BeHg4Te5 (space group I-4), (001) in-plane biaxial strain of +2.4%, no out-of-plane cell relaxation
functional: DFT-HSE06
calculated minimum direct band gap: 0.438 eV

Tl2PdF3Br (space group Amm2), strained +6.75% in shear between [001] and [100]
functional: B3PW91
calculated minimum direct band gap: 3.226 eV

C4H9NO4Se (space group Pc), at a pressure of 1 GPa
functional: HISS
calculated minimum direct band gap: 5.884 eV
hole eff. mass (directional harmonic avg.): 2.031 m_0

Ag2CdGeS4 (space group I-42m)
functional: AM05
calculated minimum direct band gap: 0.488 eV
experiment: Ag2CdGeS4 (Pna21): optical gap 2.32 eV (at an unstated temperature, by diffuse reflectance spectroscopy)

GaInPAs (space group Pmm2), at a pressure of 0.5 GPa
functional: QSGW
calculated minimum direct band gap: 1.513 eV

C6H8N2S2 (space group P21/c), at a pressure of 4.5 GPa
functional: v2-sregTM
calculated minimum direct band gap: 1.544 eV

Hf2SnS4Se2 (space group P3m1)
functional: HSE06+D3(BJ)
calculated minimum direct band gap: 2.103 eV
median photon energy hν for optical transitions: 5.702 eV

BrI (space group Cmcm), relaxed from Cmcm
functional: HSE06+D3(BJ)
calculated minimum direct band gap: 2.207 eV

Na6AsPS8 (space group Pm), -2% [001] uniaxial strain
functional: PBEsol+D3(BJ)
calculated minimum direct band gap: 2.232 eV

MgCdZnSe3 (space group P63mc)
functional: GW (G0W0 from HSE06)
calculated minimum direct band gap: 2.613 eV
median photon energy hν for optical transitions: 7.110 eV

Pt2Te2Se3S5 (space group P1)
functional: LMBJ
calculated minimum direct band gap: 0.662 eV

β-cristobalite-type GeO2 (space group I-42d)
functional: DFT-HSE06
calculated minimum direct band gap: 5.935 eV
experiment: GeO2 (rutile, P42/mnm): band gap 4.6 eV

In4Al2P3Sb2As (space group R3), (10-10) in-plane biaxial strain of -2.25%, no out-of-plane cell relaxation
functional: PBEsol0
calculated minimum direct band gap: 1.188 eV

Hf3ZrO8 (space group Amm2), (001) in-plane biaxial strain of +3%, no out-of-plane cell relaxation
functional: evGW0@r2SCAN
calculated minimum direct band gap: 5.921 eV

Mg2Hg3S5 (space group I-4m2)
functional: revM06
calculated minimum direct band gap: 3.127 eV
median photon energy hν for optical transitions: 8.340 eV

alpha-rhombohedral B
functional: PBE0
calculated minimum direct band gap: 3.127 eV
experiment: B (amorphous): smallest direct gap 2.08 eV (298 K, onset of direct absorption, tentative assignment, 0.37 um film, optical absorption)

Ag6AsPO8 (space group R3), ε_biax = -1.5% in the (10-10) plane
functional: LC-ωPBE
calculated minimum direct band gap: 7.262 eV

Be4Mg2SeTe5 (space group Cm), at a pressure of 1 GPa
functional: DFT-HSE06
calculated minimum direct band gap: 2.972 eV

K2Rb2TeSe (space group Imma)
functional: DFT-HSE06
calculated minimum direct band gap: 2.874 eV

Sr2SiGeH12 (space group R-3m), ε_biax = -1.2% in the (0001) plane
functional: DFT-HSE06
calculated minimum direct band gap: 3.397 eV
hole eff. mass (directional harmonic avg.): 0.739 m_0
E_strain: 1.023 meV/atom
mean in-plane stress (negative in compression): -1.174 GPa

ZrGeSiN4 (space group Imma), ε_biax = -0.5% in the (001) plane
functional: DFT-r2SCAN
calculated minimum direct band gap: 0.919 eV

CuBiS2 (space group R-3m)
functional: r2SCAN+D3(BJ)
calculated minimum direct band gap: 1.056 eV
experiment: CuBiS2 (Pnma): band gap 1.65 eV (approximate value)

Ba2YAgO4 (space group P4/mmm), at 10 GPa
functional: DFT-HSE06
calculated minimum direct band gap: 3.054 eV

NaSc2SbO6 (space group R3)
functional: DD-r2SCANH
calculated minimum direct band gap: 6.247 eV

SrMg5P4 (space group P-3m1)
functional: DFT-HSE06
calculated minimum direct band gap: 2.652 eV

La4PtO8 (space group Cmmm), at a pressure of 3 GPa
functional: M06-HF
calculated minimum direct band gap: 10.16 eV

V2Se5 (space group Pmmn)
functional: LDA+U
calculated minimum direct band gap: 0.723 eV

ZrMoWO8 (space group Cm), -0.75% [010] uniaxial strain
functional: evGW0@PBEsol
calculated minimum direct band gap: 5.000 eV

HfZrMo4O16 (space group C2), at a pressure of 5 GPa
functional: DFT-r2SCAN
calculated minimum direct band gap: 3.365 eV

C14H8ClNO2 (space group P212121)
functional: r2SCAN+D4
calculated minimum direct band gap: 2.016 eV

Bi2Se3 (space group P-3m1)
functional: HSE06+D3(BJ)
calculated minimum direct band gap: 0.787 eV
experiment: Bi2Se3 (tetradymite, R-3m): band gap 0.27 eV (298 K)

MgGa2GeO6 (space group R3), in the MgGa2SnO6 lattice
functional: DFT-r2SCAN
calculated minimum direct band gap: 3.217 eV